{"compound": "germanium(II) telluride", "space_group": "P2_12_12_1", "system": "2D slab, 2-layer stack", "method": "HSE03", "calculated electronic band gap [eV]": 1.09, "measured": "bulk GeTe (amorphous): optical gap 0.7 eV (amorphous)"}
{"compound": "SnCo", "space_group": "Pm-3m", "method": "OFR2", "calculated electronic band gap [eV]": 0.00, "measured": "SnCo (P6/mmm): band gap 0 eV (metallic, no gap)"}
{"compound": "Co2Ti2Y", "space_group": "I4/mmm", "system": "(100) facet, 16.4-Å-thick slab", "method": "BEEF-vdW", "calculated electronic band gap [eV]": 0.00}
{"compound": "CrFrSe2", "space_group": "R-3m", "system": "(11-20) facet, 3.9-Å-thick slab", "method": "HSE06", "calculated electronic band gap [eV]": 0.00}
{"compound": "Fr2PoCl4Br2", "space_group": "I4/mmm", "system": "(101) facet, 12.4-Å-thick slab", "method": "MS1", "calculated electronic band gap [eV]": 3.34}
{"compound": "perovskite calcium ruthenium trioxide", "system": "(001) facet, 7.9-Å-thick slab", "method": "HSE06", "calculated electronic band gap [eV]": 0.00, "measured": "bulk CaRuO3 (Pnma): band gap 0 eV (a metal, no gap)"}
{"compound": "VWO4", "space_group": "Pmn2_1", "system": "(100) facet, 7.0-Å-thick slab", "method": "r²SCAN", "calculated electronic band gap [eV]": 0.00}
{"compound": "InAgCd2S4", "space_group": "Cm", "method": "HSE06", "calculated electronic band gap [eV]": 1.28}
{"compound": "Ti3Pd2PtIn3", "space_group": "P-62m", "method": "PBEsol+DMFT", "calculated electronic band gap [eV]": 0.00}
{"compound": "TaSr2BaN3", "space_group": "Amm2", "method": "GW (G0W0 from r²SCAN)", "calculated electronic band gap [eV]": 1.74}
{"compound": "Pd2Sc3Mg", "space_group": "P4/mmm", "method": "HSE06", "calculated electronic band gap [eV]": 0.00}
{"compound": "CdBe4Te5", "space_group": "I-4m2", "method": "HSE06", "calculated electronic band gap [eV]": 2.46}
{"compound": "VMg2Br6", "space_group": "C2/m", "method": "r²SCAN+D3(BJ)", "calculated electronic band gap [eV]": 2.35}
{"compound": "ZnRhZrMg", "space_group": "F-43m", "system": "(110) facet, 6.8-Å-thick slab", "method": "PBEsol", "calculated electronic band gap [eV]": 0.00}
{"compound": "L12 Ni3Ge", "system": "(311) facet, 6.4-Å-thick slab", "method": "HSE06", "calculated electronic band gap [eV]": 0.00}
{"compound": "Ga4Pt2RhBa", "space_group": "R-3m", "system": "(10-10) facet, 4.9-Å-thick slab", "method": "HSE06", "calculated electronic band gap [eV]": 0.00}
{"compound": "AlCuV", "space_group": "P4/nmm", "method": "SCAN+rVV10", "calculated electronic band gap [eV]": 0.00}
{"compound": "WNb2SiGe", "space_group": "Pmc2_1", "method": "HISS+SOC", "calculated electronic band gap [eV]": 0.00}
{"compound": "Zn4CdTe5", "space_group": "Cm", "system": "(010) facet, 6.5-Å-thick slab", "method": "sX-LDA", "calculated electronic band gap [eV]": 2.02}
{"compound": "BiAuPtBaSb", "space_group": "P2_1/m", "system": "(010) facet, 7.2-Å-thick slab", "method": "HSE06", "calculated electronic band gap [eV]": 0.00}
{"compound": "Ni3MnMg2", "space_group": "P6_3/mmc", "method": "HSE06", "calculated electronic band gap [eV]": 0.00}
{"compound": "YHOSe", "space_group": "P21/m", "system": "(100) surface, 5.1 Å film", "method": "HISS", "calculated electronic band gap [eV]": 3.94}
{"compound": "InAu2", "space_group": "I4/mcm", "system": "(101) facet, 6.8-Å-thick slab", "method": "PBEsol", "calculated electronic band gap [eV]": 0.00}
{"compound": "AlSiO3", "system": "(10-10)-oriented film, thickness ≈ 8 Å, indices referred to the ordered cell, S substituted for the outermost O", "method": "r²SCAN", "calculated electronic band gap [eV]": 3.46}
{"compound": "HfZrCN", "space_group": "I-4m2", "system": "(100) surface, 9.2 Å film", "method": "HSE06", "calculated electronic band gap [eV]": 0.00}
{"compound": "Ta3ZrMg5", "space_group": "Imm2", "method": "HSEsol", "calculated electronic band gap [eV]": 0.00}
{"compound": "In4AgCuAs2Te4", "space_group": "C222", "method": "PBEsol", "remark": "doubtful: it relaxed to a cell whose proportions differ from the given one's by over 8%", "calculated electronic band gap [eV]": 0.00}
{"compound": "Li3NaH12Si8O24", "space_group": "P1", "method": "DD-r²SCANH", "calculated electronic band gap [eV]": 9.81}
{"compound": "Sn2GaSb", "space_group": "I-42d", "method": "HSEsol", "calculated electronic band gap [eV]": 0.00}
{"compound": "ZnMg3Si4N8", "space_group": "C2", "method": "M06-2X", "calculated electronic band gap [eV]": 7.42}
{"compound": "CdAgLiGeSe3Te", "space_group": "P1", "method": "HSEsol", "calculated electronic band gap [eV]": 1.33}
{"compound": "Cd2Si2SbPAs2", "space_group": "C2", "method": "GW (G0W0 from HSE06)", "calculated electronic band gap [eV]": 1.41}